Calculated properties

Calculations on CeAuSn [P63mc] with GGA-PBEsol yield a magnetic moment of 0.3 μB/atom.

Calculations on CdAuSb [#129] with GGA-PBEsol yield a volume of 25 Å³/atom.

Calculations on 2H-SiC with GW (G0W0 from PBE) yield a calculated band gap of 3.1 eV. Measurements on it find a band gap of 3.2 eV (2H).

With GGA-PBE, we obtain for TiTa4VC4 [C2/m] (-1% biaxial strain in the (001) plane) a calculated band gap of 0.0 eV.

Calculations on TlRbH2 [P4/mmm] with GGA-PBE yield a volume of 21 Å³/atom.

Calculations on NaHgB₂C₂ [#164] with rVV10 yield a volume of 12 Å³/atom.

With PET-OMat-S (machine-learned potential), we obtain for SnSi₅C₆ [#156] (uniaxial [0001] strain of +1%) a volume of 12 Å³/atom.

With RPBE, we obtain for InGaCdO4 [R3m] a calculated smallest direct gap of 0.611 eV.

Calculations on h-BN (at a pressure of 4.5 GPa) with r²SCAN+rVV10 (remark: doubtful) yield a hole mass (harmonic mean over directions) of 0.901 m_e.

Calculations on TaS₂ [#166] with r²SCAN+rVV10 (remark: without LO-TO splitting) yield a highest zone-center phonon of 381 cm-1. As measured, TaS2 (2H, P63/mmc) has a highest zone-centre phonon of 400 cm⁻¹ (Raman spectroscopy).

Calculations on Cd₂SbCl [#166] with GGA-PBE yield a formation energy of -0.3 eV/atom.

Calculations on Ru₃Ni [#187] (+3% (0001) biaxial strain) with GGA-PBE yield a strain normal to the (0001) plane of -1.791 %.